First-principles data

[DFT-HSE06] Al3LaMg4 [P4/mmm], -3% equibiaxial strain in (100): volume = 23 Å³/atom
[PBE0] La4Ti3O12 [R-3], +1.6% biaxial strain in the (0001) plane: calculated band gap = 5.1 eV; vs observed: unstrained La4Ti3O12 (R-3): band gap 3.9 eV (powder, diffuse reflectance)
[DFT-r2SCAN] Rh8V [I4/mmm], P = 9 GPa: calculated band gap = 0.0 eV
[r2SCAN0] CH3Cl [Cmc2_1], P = 4.5 GPa: calculated smallest direct gap = 8.607 eV
[RPA@r2SCAN] MoP2 [C2/m]: energy of formation = -0.5 eV/atom
[DFT-HSE06] Au6CdPb [Pmm2]: lowest optical phonon at the zone centre (negative if imaginary) = 25.88 cm⁻¹
[GFN1-xTB (tight binding)] Al3As3Ga2P2 [Cm]: shear modulus (Hill average) = 33.06 GPa, Young's modulus (Hill average) = 84.87 GPa, Poisson's ratio (Hill average) = 0.283, Vickers hardness (empirical estimate) = 4.992 GPa, longitudinal speed of sound in a polycrystal = 5.366 km/s, transverse speed of sound in a polycrystal = 2.950 km/s
[mBEEF] CrF6Sr [R-3m]: energy of formation = -3.3 eV/atom
[DFT-r2SCAN] AgLaZn2 [Fm-3m]: bulk modulus = 68 GPa
[DFT-HSE06] CuDy2Ga [P4/mmm] (remark: not the ground state): net moment = 2.6 μB/atom
[TM] Au2InMn [Fm-3m]: density of states within about 0.2 eV of the Fermi level = 0.400 states/eV per atom, mean Fermi velocity = 8.385 10⁵ m/s, spin polarisation near the Fermi level = -29.89 %, largest spin moment on one atom = 3.920 μB
[DFT-PBEsol] spinel GeMg2O4: density = 4.365 g/cm³, mean distance to the nearest neighbour = 1.868 Å, lattice constant a = 8.261 Å, mean distance from the Ge site to its 4 nearest neighbours = 1.790 Å; vs observed: density 4.389 g/cm³ (spinel, single crystal, 298 K), a = 8.25 Å (spinel, neutron powder diffraction)
[GLLB-SC] ordered CuI0.75Cl0.25 [P-43m], -1.5% (001) biaxial strain, out-of-plane dimension fixed: mean electron mass = 0.21 m_e
[SevenNet-l3i5 (machine-learned potential)] CuNi2Sn3 [R-3c]: elastic constant C44 = 47.08 GPa, Poisson's ratio (Hill average) = 0.405, longitudinal speed of sound in a polycrystal = 3.862 km/s, transverse speed of sound in a polycrystal = 1.544 km/s, elastic Debye temperature = 199.0 K
[vdW-DF-cx] S7Y5 [C2/m]: density of states within about 0.4 eV of the Fermi level = 0.179 states/eV per atom
[DFT-HSE06] BaCaPbSe4Sr [P1]: energy of formation = -1.8 eV/atom
[HSE12s] chalcopyrite CdGeAs2 [I-42d]: calculated smallest direct gap = 0.561 eV; vs observed: band gap 0.53 eV (chalcopyrite, 298 K)
[DFT (LDA)] CuHfNb2 [P4/mmm]: lowest optical phonon at the zone centre (negative if imaginary) = 79.44 cm⁻¹
[PBEsol0] LiH3N3C3O3Cl [R3m]: volume = 12 Å³/atom; vs observed: volume 11.57 Å³/atom (298 K, diffraction)
[SevenNet-0 (machine-learned potential)] Sc3Sn [Pm-3m]: energy of formation = -0.5 eV/atom
[DFT-HSE06] CsCl-type RuTi: density of states within about 0.2 eV of the Fermi level = 0.168 states/eV per atom, mean Fermi velocity = 7.314 10⁵ m/s, shear modulus (Hill average) = 135.2 GPa, Young's modulus (Hill average) = 342.0 GPa, elastic constant C11 = 494.1 GPa, elastic constant C12 = 116.5 GPa
[MACE-MPA-0 (machine-learned potential)] Hf3NbO8 [Cmmm], +1% [001] uniaxial strain: energy relative to the unstrained cell = 0.683 meV/atom, uniaxial stress, positive in tension = 1.994 GPa
[PET-OMat-S (machine-learned potential)] AlCoSe3 [Cmc2_1]: shear modulus (Hill average) = 33.27 GPa, Young's modulus (Hill average) = 85.30 GPa, Poisson's ratio (Hill average) = 0.282, longitudinal speed of sound in a polycrystal = 4.393 km/s, transverse speed of sound in a polycrystal = 2.421 km/s, elastic Debye temperature = 301.6 K
[r2SCAN+D3(BJ)] alpha-F2Kr, P = 1.5 GPa: volume = 17 Å³/atom
[MACE-MPA-0 (machine-learned potential)] Sc4P3Bi [Pm-3m]: energy of formation = -1.1 eV/atom
[rVV10] C10H2I2O2S2 [P2_1/c]: mean electron mass = 2.42 m_e
[r2SCAN+rVV10] SrCaMg2Ag4 [Pmm2]: density of states within about 0.2 eV of the Fermi level = 0.445 states/eV per atom
[BEEF-vdW] AgCSc2Sn [P4/mmm], lattice parameters set to MgSc2CSn values: density of states within about 0.2 eV of the Fermi level = 0.420 states/eV per atom, shear modulus (Hill average) = 53.43 GPa, Young's modulus (Hill average) = 134.8 GPa, elastic constant C11 = 183.5 GPa, elastic constant C12 = 45.28 GPa, elastic constant C13 = 53.43 GPa
[DFT-r2SCAN] CuGaY [C2/m]: mean distance from the Cu site to its 10 nearest neighbours = 2.879 Å
[DFT-HSE06] CdPb2S2Se [Imm2]: lattice constant a = 4.096 Å, lattice constant b = 6.002 Å, lattice constant c = 12.44 Å, density = 7.275 g/cm³, mean distance to the nearest neighbour = 2.810 Å, shortest distance from S to its first shell of neighbours = 2.702 Å
[v2-sregTM] Ir2C [Pnnm]: calculated band gap = 0.0 eV
[PET-OMat-S (machine-learned potential)] BaCu3Mg2 [P4/mmm] (remark: without LO-TO splitting): top optical phonon = 263 cm-1